DFT results

As6 Ga8 P1 Sb1 (No. 25), +2% equibiaxial strain in (001) / PET-OMAD-S (machine-learned potential) / strain energy 5.396 meV/atom / mean biaxial stress (tension positive) 1.827 GPa
Ta3WMo3 (R3m) / EAM (force field) / lowest ω_opt(Γ) (< 0 if imaginary) 107.7 1/cm
Co2P (Fm-3m) / PBEsol / density of states N(E) averaged over approximately EF ± 0.2 eV 0.539 states/eV per atom / ⟨vF⟩ 4.786 10⁵ m/s / shear modulus (VRH average) 121.7 GPa / VRH-averaged elastic modulus E 314.3 GPa / C11 468.1 GPa / C12 142.5 GPa
ordered SnS₀.₅Se₁.₅ (No. 164), -0.5% equibiaxial strain in (0001) / r2SCAN+D3(BJ) / lattice strain perpendicular to the (0001) planes 0.424 %
cadmium tungsten molybdenum oxide Cd₂WMoO₈ (No. 3), [001] axis strained uniaxially by -1.2% / PBE+rVV10L / strain energy 0.818 meV/atom / uniaxial stress (tension positive) -1.615 GPa
lead zirconium titanium oxide Pb₂ZrTiO₆ (No. 123) / PBE / incompressibility 164 GPa [lab value: PbZr0.5Ti0.5O3 (alloy): bulk modulus = 76 GPa (ceramic, sample possibly porous)]
hafnium tin oxide HfSnO₄ (No. 8) / PBEsol / density 7.009 g cm⁻³ / average nearest-neighbour interatomic distance 1.988 Å / a 13.01 Å / b-axis lattice constant 3.966 Å / cell parameter along the c axis 6.931 Å / conventional-cell β 106.8 degrees
SnSi4C5 (R3m), +3% biaxial strain in the (0001) plane / GFN1-xTB (tight binding) / volume 12.2 Å³ per atom
ordered Cd₀.₅Zn₀.₅Te (No. 115), [100] axis strained uniaxially by -0.5% / PBEsol / volume 30.9 Å³ per atom
rhodium tin arsenide Rh₄SnAs (No. 166) / PBEsol / volume 16.6 Å³ per atom
Mn3FeGe4 (R3) / PBE / magnetic moment per atom 0.90 μB per atom
L12 LuGa₃ / rev-vdW-DF2 / volume 18.3 Å³ per atom [lab value: volume = 18.11 Å³/atom (diffraction)]
Cd2SSe (R3m) / HSE03 / calculated electronic band gap 1.49 eV
Al1 As1 In2 Sb2 (No. 156), +1.2% equibiaxial strain in (0001) / r2SCAN (remark: without LO-TO splitting) / top zone-centre optical mode 346 1/cm
Cu2InAlO4 (C2/m), -0.5% uniaxial strain along [100] / PBEsol / conduction-band effective mass 0.54 m_0
ordered In₀.₅Al₀.₅N (No. 156), -1% equibiaxial strain in (0001) / SevenNet-0 (machine-learned potential) / strain energy 2.781 meV/atom / mean biaxial stress (tension positive) -3.399 GPa
Mo₂Re intermetallic (No. 69), +2% equibiaxial strain in (001) / PBEsol / a 3.163 Å / b-axis lattice constant 4.495 Å / cell parameter along the c axis 12.97 Å / density 13.62 g cm⁻³ / average nearest-neighbour interatomic distance 2.672 Å / shortest Mo–neighbor distance in the first coordination shell 2.672 Å
barium zirconium titanium oxide Ba₃ZrTi₂O₉ (No. 38), +2% equibiaxial strain in (100) / PET-MAD-S 1.6+D3(BJ) (machine-learned potential) / volume 14.0 Å³ per atom
lithium strontium tin sulfide Li₂SrSnS₄ (No. 121) / PBE+D3(BJ) / calculated direct band gap 2.291 eV [lab value: band gap = 3.1 eV (powder, optical absorption edge)]
vysotskite (PdS) / PBE / volume 17.7 Å³ per atom [lab value: volume = 17.08 Å³/atom (diffraction)]
indium gallium aluminum phosphide InGaAlP₃ (No. 8) / r2SCAN / lowest ω_opt(Γ) (< 0 if imaginary) 85.57 1/cm
niobium nitride NbN (No. 225) / RPBE / density of states N(E) averaged over approximately EF ± 0.2 eV 0.450 states/eV per atom / ⟨vF⟩ 8.698 10⁵ m/s
Ge2 Hf1 O8 Zr1 (No. 38), keeping the HfZrTi₂O₈ lattice / LDA / calculated electronic band gap 0.77 eV
fluorite-type SiO2 (Fm-3m) / PBE / calculated direct band gap 2.010 eV [lab value: SiO2 (P42/mnm): optical gap = 8.75 eV (single crystal, 290 K, optical absorption threshold)]